Crystal	Space group	Case	Theory	Remark	Result	experimental value
orthorhombic HfF₄	Fmmm	spin-unpolarized	DFT-r2SCAN	-	theoretical min. direct gap 5.81 eV	-
tetragonal La₂Cr₂O₅	P4₂/m	-	r2SCAN+U	-	volume per atom 14.0 Å³/atom	-
MnFeAl2	P4/mmm	no spin	DFT-r2SCAN	-	ρ_calc 5.82 g/cm^3; cohesive energy 3.72 eV atom⁻¹; density of states at the Fermi level 1.558 per eV per atom	-
rhombohedral Ca₂Y₂O₅	R3̄m	-	DFT-r2SCAN	-	enthalpy of formation -3.52 eV atom⁻¹	-
(110) orthorhombic Ti₂VGa surface	Cmcm	-	DFT-PBEsol	-	E_vac − E_F 4.10 eV	-
trigonal Ag₂MgO₂	P3̄m1	-	DFT-r2SCAN	-	ρ_calc 7.47 g/cm^3; ΔE vs. competing phases 71 meV per atom; cohesive energy 3.83 eV atom⁻¹; density of states at the Fermi level 0.26 per eV per atom	-
trigonal NaCa₆Mn₇Te₁₄	P3̄	-	DFT-r2SCAN	-	maximum local moment m_max 4.54 Bohr magnetons; μ_0M 0.35 T; absolute value of the spin polarization at E_F 99 %; min(E_non-FM) − E_FM -11 meV per magnetic atom	-
orthorhombic ThTi₆N₂	P2₁2₁2	spin-unpolarized	DFT-r2SCAN	-	ρ_calc 6.46 g/cm^3; cohesive energy 5.79 eV atom⁻¹; density of states at the Fermi level 0.542 per eV per atom	-
(102) tetragonal Pt₂MnGa surface	I4/mmm	-	DFT-r2SCAN	-	γ_surf 1.54 J/m^2	-
orthorhombic La₂CuTiO₆	Pmc2₁	-	DFT-HSE06	-	theoretical band gap 2.33 eV	-
monoclinic La₄Cu₃MoO₁₂	P2₁/m	-	r2SCAN+U	-	volume per atom 14.9 Å³/atom	La4Cu3MoO12 (Pm): volume = 14.90 Å³/atom (153 K, diffraction)
Sc2Co3Ni5	R-3m	-	DFT-r2SCAN	the magnetic order is undecided	maximum local moment m_max 1.99 Bohr magnetons; μ_0M 0.00 T; absolute value of the spin polarization at E_F 0.00 %; min(E_non-FM) − E_FM -1 meV per magnetic atom	-
V3AlC2	P63/mmc	-	DFT-r2SCAN	-	net magnetic moment μ 0.00 μB per atom	-
Zr9VO20	P1	-	DFT-HSE06	-	volume per atom 11.6 Å³/atom	-
Ca3Co5AlSi6	Imm2	-	DFT-r2SCAN	-	enthalpy of formation -0.46 eV atom⁻¹	-
monoclinic LaYTiO₅	P2₁/c	-	DFT-r2SCAN	-	volume per atom 12.1 Å³/atom	-
Mg2CoO4	P4122	-	r2SCAN+U	-	bulk modulus B_0 168 GPa	-
(113) tetragonal CuMnFeO₄ surface	P4₁22	-	DFT-r2SCAN	may be polar	γ_surf 1.24 J/m^2	-
trigonal YAg₃PdO₄	P3	-	DFT-r2SCAN	-	net magnetic moment μ 0.00 μB per atom	-
orthorhombic SbC₂N₂F₅	Cmcm	-	r2SCAN+rVV10	-	theoretical band gap 5.14 eV	-
tetragonal NiScSe	I4/mmm	-	r2SCAN+rVV10	-	enthalpy of formation -1.03 eV atom⁻¹	-
lammerite (Cu3(AsO4)2)	P21/c	-	r2SCAN+U	-	net magnetic moment μ 0.00 μB per atom	-
cubic Mn₃Ir₂Al	Fd3̄m	-	DFT-r2SCAN	-	bulk modulus B_0 140 GPa	-
orthorhombic MgOs₂Zn₅	Amm2	-	DFT-r2SCAN	-	shear elastic modulus 42 GPa; Young's modulus (Y) 114 GPa	-
YPaO4	P4/mmm	-	DFT-r2SCAN	-	ρ_calc 8.27 g/cm^3; cohesive energy 7.66 eV atom⁻¹	-
V2MnB2	P4/mbm	double counting: fixed, bands: r2scan, kelvin: 600	r2SCAN+DMFT at 600 K with a fixed double counting, paramagnetic	-	paramagnetic DMFT band gap 0.0 eV; effective mass enhancement from dynamical mean-field theory 1.23; electronic specific heat coefficient γ per formula unit from dynamical mean-field theory 8.4 mJ/(mol K²); maximum persistent local magnetic moment along one axis in the paramagnetic state (DMFT) 0.21 Bohr magnetons; maximum instantaneous local moment along a single axis (DMFT) 1.79 Bohr magnetons	-
monoclinic KCN	C2/m	-	DFT-r2SCAN	-	bulk modulus B_0 16 GPa	KCN (cubic, Fm-3m): bulk modulus = 14.3 GPa (single crystal, 298 K, derived from single-crystal elastic constants)
AcRhO3	Pm-3m	-	DFT-r2SCAN	the crystal is unstable	energy liberated on incorporation of O₂ 3.42 eV per molecule	-
hexagonal Sr₆CoRh₃	P6₃/mcm	double counting: fixed, bands: pbesol, kelvin: 600	PBEsol+DMFT at 600 K with a fixed double counting	-	relative DMFT spectral weight of the magnetic ions at the poorer gap edge (taken as 0 for no gap or a gap set by a wide band) 0.00 %	-
ZrTiMn3Ni	R3m	-	DFT-r2SCAN	-	net magnetic moment μ 1.19 μB per atom	-
hexagonal Co₃Rh₄Pt	P6₃/mmc	-	DFT-r2SCAN	-	volume per atom 13.2 Å³/atom	-
YHf3N5	P63/mmc	-	DFT-r2SCAN	-	theoretical band gap 1.42 eV	-